{"formula": "CdNbIr₂", "sg": "P4/mmm", "xc": "BEEF-vdW", "bulk modulus [GPa]": 162}
{"formula": "Ta₂SiC", "sg": "P6₃/mmc", "xc": "HSE", "bulk modulus [GPa]": 242}
{"formula": "V4CN", "sg": "P-3m1", "xc": "HSE", "bulk modulus [GPa]": 267}
{"formula": "hafnium titanate (HfTiO₄)", "sg": "Pmn2₁", "xc": "GGA-PBEsol", "bulk modulus [GPa]": 218, "experimental value": "HfTiO4 (columbite-type (alpha-PbO2), disordered cations, Pbcn): bulk modulus 147 GPa (ceramic, 300 K, high-pressure x-ray diffraction)"}
{"formula": "MoRh₃Al₂", "sg": "P4/mmm", "xc": "SevenNet-l3i5 (machine-learned potential)", "bulk modulus [GPa]": 206}
{"formula": "Ba₄Mg₄Cu₃Ag", "sg": "I4mm", "xc": "PET-MAD-S 1.6 (machine-learned potential)", "bulk modulus [GPa]": 26}
{"formula": "BaMg2Sb2", "sg": "Fddd", "xc": "r²SCAN", "bulk modulus [GPa]": 38}
{"formula": "α-nickel sulphide", "xc": "PET-OMAD-S (machine-learned potential)", "bulk modulus [GPa]": 145, "experimental value": "bulk modulus 156 GPa (NiAs type, diamond-anvil powder XRD)"}
{"formula": "Ti₆Mo₂CuNi₃", "sg": "I4mm", "xc": "EAM (force field)", "bulk modulus [GPa]": 134}
{"formula": "BaSr₂Cu₆Ga₃", "sg": "C2/m", "xc": "GGA-PBEsol", "bulk modulus [GPa]": 59}
{"formula": "YScAlN₃", "sg": "P3m1", "xc": "N12", "bulk modulus [GPa]": 205}
{"formula": "Ag₂MgI₄", "sg": "P4̄2m", "xc": "GFN1-xTB (tight binding)", "bulk modulus [GPa]": 15}
{"formula": "Mn2SiMoC4", "sg": "P3m1", "xc": "PET-OMat-S (machine-learned potential)", "bulk modulus [GPa]": 215}
{"formula": "RhCuAl6", "sg": "Fm-3m", "xc": "GGA-PBEsol", "bulk modulus [GPa]": 122}
{"formula": "Li7O2Cl3", "sg": "I4/mmm", "xc": "GGA-PBEsol", "bulk modulus [GPa]": 49}
{"formula": "TlPN2", "sg": "Fd-3m", "xc": "GGA-PBEsol", "bulk modulus [GPa]": 186}
{"formula": "Hg₃Pb₂Se₅", "sg": "R3m", "xc": "SevenNet-0 (machine-learned potential)", "bulk modulus [GPa]": 32}
{"formula": "NbV₂N", "sg": "C2/m", "xc": "GGA-PBEsol", "bulk modulus [GPa]": 237}
{"formula": "Na3AuSe2", "sg": "R-3c", "xc": "PET-OMat-S (machine-learned potential)", "bulk modulus [GPa]": 23}
{"formula": "ZrTiAg₂Si₄", "sg": "P4mm", "xc": "PET-OMAD-S (machine-learned potential)", "bulk modulus [GPa]": 127}
{"formula": "tetragonal silicon(IV) sulfide", "sg": "I4̄2d", "xc": "PET-OMAD-S (machine-learned potential)", "bulk modulus [GPa]": 24}
{"formula": "Sc₄Au₆CuPd", "sg": "I4mm", "xc": "SevenNet-0 (machine-learned potential)", "bulk modulus [GPa]": 116}
{"formula": "TaRu₃Si₂", "sg": "P4/mmm", "xc": "PET-OMat-S (machine-learned potential)", "bulk modulus [GPa]": 241}
{"formula": "Fe₄Al₃Si", "sg": "P4/mmm", "xc": "PET-OMat-S (machine-learned potential)", "bulk modulus [GPa]": 179}
{"formula": "FrCsAgTlCl6", "sg": "F-43m", "xc": "PET-MAD-S 1.6 (machine-learned potential)", "bulk modulus [GPa]": 35}
{"formula": "ZrW₂N₃", "sg": "Cm", "xc": "GGA-PBEsol", "bulk modulus [GPa]": 341}
{"formula": "Ba₄LiZn", "sg": "P4/mmm", "xc": "HSE", "bulk modulus [GPa]": 11}
{"formula": "TiNi₂Si₂", "sg": "I4/mmm", "xc": "GGA-PBEsol", "bulk modulus [GPa]": 181}
{"formula": "YAgO₂", "sg": "C2/m", "xc": "GGA-PBEsol", "remark": "doubtful: it relaxed to a cell whose proportions differ from the given one's by over 8%", "bulk modulus [GPa]": 117}
{"formula": "K₂CdCl₄", "sg": "C2/m", "xc": "LDA", "remark": "doubtful: it relaxed to a cell whose proportions differ from the given one's by over 8%", "bulk modulus [GPa]": 29}
{"formula": "NbVAg₈", "sg": "Cmmm", "xc": "PET-OMat-S (machine-learned potential)", "bulk modulus [GPa]": 102}
{"formula": "InGa₂AsP₂", "sg": "I4̄m2", "xc": "GGA-PBEsol", "bulk modulus [GPa]": 73}